First-principles data

When Br3 Cl3 Cs2 Pb2 (space group R-3m) (+1% biaxial strain in the (0001) plane) is calculated with HSE06@PBE, the calculated direct band gap is 2.220 eV. As measured, unstrained CsPbBr1.5Cl1.5 (alloy, Pnma) has a band gap of 2.72 eV.
When Pb2TiSnO6 (space group Amm2) is calculated with TPSS (remark: doubtful: it includes the strain energy of another functional's geometry), the formation energy from the elements is -1.95 eV/atom.
When Cu1 Ga1 In1 O4 (space group R3m) (+0.75% uniaxial strain along [11-20]) is calculated with PET-OMat-S (machine-learned potential), the volume per atom is 12.0 A^3/atom.
We ran optB88-vdW on Au1 Cu1 Sn2 (space group P-3m1) (-1.5% uniaxial strain along [1-100]) and found that its density of states within about 0.2 eV of the Fermi energy is 0.321 states/eV per atom.
When Hf1 Nb1 Si3 Ta1 (space group I4mm) is calculated with PBEsol, the mass density is 8.633 g/cm³, the average nearest-neighbor distance ⟨dNN⟩ is 2.561 angstrom, the cell parameter a is 3.651 angstrom, the c-axis lattice parameter is 15.48 angstrom and the avg. NN distance at the Si site (6 neighbors) is 2.582 angstrom.
We ran PBE on Cl1 Mg2 P1 (space group P3m1) and found that its mass density is 2.169 g/cm³, its average nearest-neighbor distance ⟨dNN⟩ is 2.514 angstrom, its cell parameter a is 3.951 angstrom, its c-axis lattice parameter is 6.514 angstrom and its avg. NN distance at the Cl site (4 neighbors) is 2.742 angstrom.
When Hf1 O8 Ti1 W2 (space group P2/m) (-2.4% biaxial strain in the (001) plane) is calculated with r2SCAN, the cell parameter a is 4.694 angstrom, the lattice parameter b is 2.884 angstrom, the c-axis lattice parameter is 9.920 angstrom, the mass density is 8.930 g/cm³, the average nearest-neighbor distance ⟨dNN⟩ is 1.980 angstrom and the smallest first-neighbour distance of tungsten is 1.908 angstrom.
We ran HSE06@PBE on O3 Pb1 Zr1 (space group P4mm) (-2% biaxial strain in the (001) plane) and found that its calculated direct band gap is 3.905 eV.
We ran HSE06@PBE on cubic perovskite CsCaF3 and found that its calculated direct band gap is 9.041 eV.
When Cd2 Se1 Te1 (space group P3m1) is calculated with r2SCAN (remark: without LO-TO splitting), the highest Γ-point phonon frequency is 174 cm^-1.
We ran PBE on Co1 Nb2 Ru3 Ti2 (space group Fmmm) (-2.25% biaxial strain in the (100) plane) (remark: doubtful) and found that its calculated bandgap energy is 0.00 eV.
When fcc Fe (space group Fm-3m) is calculated with PW91 (remark: not the ground state), the net magnetic moment μ is 1.03 Bohr magnetons per atom. As measured, Fe (fcc, Fm-3m) has a saturation moment per atom of 2.5 μB (film, metastable fcc, epitaxial, high-spin, lattice constant 3.65 A).
We ran MACE-MPA-0 (machine-learned potential) on La1 Na1 O6 Pb2 (space group Amm2) and found that its formation energy from the elements is -1.70 eV/atom.
We ran GW (G₀W₀@PBE) on Li2 O3 Si1 (space group Cmc21) (-3.6% biaxial strain in the (001) plane) and found that its calculated bandgap energy is 8.56 eV.
We ran PBE on Hf1 O8 Ti3 (space group P2) (+2.25% biaxial strain in the (001) plane) and found that its calculated direct band gap is 2.661 eV.
We ran PBEsol on GaAlO3 (space group Cm) (-1.5% biaxial strain in the (001) plane) and found that its cell parameter a is 11.88 angstrom, its lattice parameter b is 2.938 angstrom, its c-axis lattice parameter is 5.777 angstrom, its mass density is 4.905 g/cm³, its average nearest-neighbor distance ⟨dNN⟩ is 1.821 angstrom and its smallest first-neighbour distance of oxygen is 1.774 angstrom.
When hexagonal Ag2O (+2% uniaxial strain along [11-20], other dimensions held) is calculated with PBE, the calculated bandgap energy is 0.00 eV. When unstrained Ag2O (Pn-3m) is measured, the band gap is 1.35 eV (approximate).
We ran PBEsol on Ga1 N6 Sc2 Y3 (space group Cm) and found that its avg. NN distance at the Y site (6 neighbors) is 2.389 angstrom.
We ran PBE on rhombohedral LaAlO3 (+2% biaxial strain in the (0001) plane) and found that its volume per atom is 11.6 A^3/atom. When unstrained LaAlO3 (R-3c) is measured, the volume is 10.85 Å³/atom (diffraction).
When In6P5As (space group C222) is calculated with PBE0@PBE, the calculated bandgap energy is 1.63 eV.
We ran MACE-MPA-0 (machine-learned potential) on Co1 Fe2 Ni2 (space group R-3m) and found that its formation energy from the elements is 0.02 eV/atom.
We ran PBE on AgCuAl2 (space group P3m1) and found that its volume per atom is 15.6 A^3/atom.
When C1 Pb1 Sn1 V1 (space group P3m1) is calculated with PBEsol, the formation energy from the elements is 0.82 eV/atom.
When C2 Nb1 Y1 (space group R-3m) is calculated with LDA, the electronic density of states at the Fermi level N(EF) is 0.173 states/eV per atom and the Fermi velocity averaged over the Fermi surface is 5.228 10⁵ m/s.
We ran PBE on Ba1 Ca1 O6 Ti2 (space group P4/mmm) (+0.75% biaxial strain in the (001) plane) and found that its electron effective mass is 0.56 m_0.
We ran RPBE on Al5 Co1 Mo1 Ti1 (space group P4/mmm) and found that its volume per atom is 14.9 A^3/atom.
When Co1 F7 Li4 (space group F-43m) is calculated with PET-OMat-S (machine-learned potential), the volume per atom is 12.1 A^3/atom.
We ran PBE+D3(BJ) on Pt1 S2 Se2 Sn1 (space group Pm) (-2.4% uniaxial strain along [010]) and found that its total energy per atom referenced to zero strain is 4.722 meV atom⁻¹ and its applied uniaxial stress (σ > 0 for tension) is -2.938 GPa.
When BP (space group P63/mmc) (+1% uniaxial strain along [1-100]) is calculated with rev-vdW-DF2, the cell parameter a is 3.232 angstrom, the c-axis lattice parameter is 7.103 angstrom, the mass density is 2.173 g/cm³, the average nearest-neighbor distance ⟨dNN⟩ is 1.857 angstrom, the smallest first-neighbour distance of phosphorus is 1.857 angstrom and the maximum first-shell bond length around phosphorus is 1.866 angstrom. When unstrained BP (cubic, F-43m) is measured, the density is 2.97 g/cm³.
We ran PBE on NaAg4Br5 (space group C2/m) (+2.4% biaxial strain in the (001) plane, other dimensions held) and found that its total energy per atom referenced to zero strain is 5.758 meV atom⁻¹ and its direction-averaged in-plane stress σip (positive for tension) is 1.488 GPa.
When KF (space group Fm-3m) (+0.5% uniaxial strain along [111]) is calculated with PBE+D3(BJ), the volume per atom is 19.2 A^3/atom. When unstrained KF (Fm-3m) is measured, the volume is 19.11 Å³/atom (diffraction).
We ran PBE+D3(BJ) on S1 Se3 W2 (space group P3m1) and found that its formation energy from the elements is -0.66 eV/atom.